crystal; space group; case; functional; computed largest gap near EF [eV]; computed gap between the highest occupied and lowest unoccupied levels [eV]; experimental value
O2Si; C2; neutral point defect Va_O (site 2 of 5), 36-atom cell; HSE06@PBE; 6.077; 6.077; undoped O2Si (amorphous, fused silica): band gap = 9.0 eV (298 K)
Pb3Se4Sn; Pm-3m; neutral point defect Va_Sn, 32-atom cell; r2SCAN meta-GGA; 0.282; 0.000; -
ordered Ga0.75Al0.25As; P3m1; neutral point defect Al_Ga (site 2 of 3), 32-atom cell; HSE06@PBE; 1.173; 1.173; Ga0.75Al0.25As (alloy, F-43m): band gap = 1.81 eV (film, 300 K, direct, reflectivity)
ordered Sb2S1.5Se1.5; Pm; point defect As_S (site 5 of 6), 1 in 12; vdW-DF-C09; 0.677; 0.000; Sb2S1.5Se1.5 (alloy, Pnma): band gap = 1.33 eV (nanostructure, optical absorption)